Computed values

compound; space group; case; method; remark; result; expt.
Ag5Cu3 intermetallic; #38; -1.6% [010] uniaxial strain; PBEsol; -; "density of states within about 0.2 eV of the Fermi level 0.266 states/eV per atom; uniaxial stress, positive in tension -1.653 GPa"; -
SSbSc; #129; -; PBEsol; doubtful: the k-mesh, or the interpolation on it, may be too coarse; density of states within about 0.2 eV of the Fermi level 0.070 states/eV per atom; -
TaAu intermetallic; #123; -; RPA@PBEsol; doubtful: it includes the strain energy of another functional's geometry; formation energy -0.04 eV/atom; -
S2Se4WZr2; #156; -; vdW-DF-cx; -; density of states within about 0.2 eV of the Fermi level 0.257 states/eV per atom; -
CH3Cl; #14; at p = 2 GPa; LDA; -; hole mass (harmonic mean over directions) 1.518 m_e; -
Y2Ni4AlGe3; P-4m2; -3% uniaxial strain along [100]; PBEsol; -; "density of states within about 0.2 eV of the Fermi level 0.632 states/eV per atom; energy relative to the unstrained cell 6.443 meV/atom; uniaxial stress, positive in tension -4.365 GPa"; -
KUCuS3 (potassium uranium copper sulfide); #63; +1.5% [001] uniaxial strain; PBEsol+SOC; -; magnetic moment 0.28 μB/atom; -
V3MoC4 (vanadium molybdenum carbide); #74; -; r2SCAN; -; "density 6.620 g/cm³; mean distance to the nearest neighbour 2.066 Å; lattice constant a 4.210 Å; lattice constant b 4.212 Å; lattice constant c 16.80 Å"; -
Ba3Cu2O5S2Sc2; #139; +1% (110) biaxial strain, out-of-plane dimension fixed; HSE06; -; theoretical smallest direct gap 2.995 eV; unstrained Ba3Cu2O5S2Sc2 (I4/mmm): band gap = 3.27 eV (powder, diffuse reflectance)
LiZr3C2 (lithium zirconium carbide); #194; -; PBEsol; -; volume 16.8 Å³/atom; -
C6F8O4; #2; at p = 4.5 GPa; HSE06+D3(BJ); -; theoretical smallest direct gap 4.622 eV; -
KTaO3 (potassium tantalum oxide); #221; +1% (110) biaxial strain; HSE06; -; volume 12.9 Å³/atom; unstrained KTaO3 (Pm-3m): volume = 12.69 Å³/atom (298 K, diffraction)
Sr2CdGeN; P21/m; -; PET-OMat-S (machine-learned potential); -; "shear modulus (Hill average) 22.21 GPa; Young's modulus (Hill average) 56.59 GPa; Poisson's ratio (Hill average) 0.274; longitudinal speed of sound in a polycrystal 3.841 km/s; transverse speed of sound in a polycrystal 2.143 km/s; elastic Debye temperature 240.7 K"; -
Ta6MoW4Cu intermetallic; #44; -; MACE-MPA-0 (machine-learned potential); -; lowest optical phonon at the zone centre (negative if imaginary) 96.44 cm⁻¹; -
Pd7Al3 intermetallic; #12; -; EAM (force field); -; volume 15.3 Å³/atom; -
MoRu5CoAl5 intermetallic; #119; -; PET-OMat-S (machine-learned potential); -; formation energy -0.57 eV/atom; -